Computed values

With r²SCAN, we obtain for Ni3Cu (R-3m, #166) an average volume per atom of 10.8 Å3/atom.
Calculations on Rb2GeBr6 (Fm-3m) with r²SCAN+rVV10 yield an average volume per atom of 31.1 Å3/atom.
Calculations on RbDy2Cl7 (Pnma, #62) with r²SCAN+rVV10 yield an average volume per atom of 27.3 Å3/atom. Measurements on it find a volume of 28.30 Å³/atom (diffraction).
Calculations on MgIr2 (C2/m, #12) with r²SCAN yield an average volume per atom of 14.8 Å3/atom. In experiments on MgIr2 (P63/mmc), the volume is 16.17 Å³/atom (diffraction).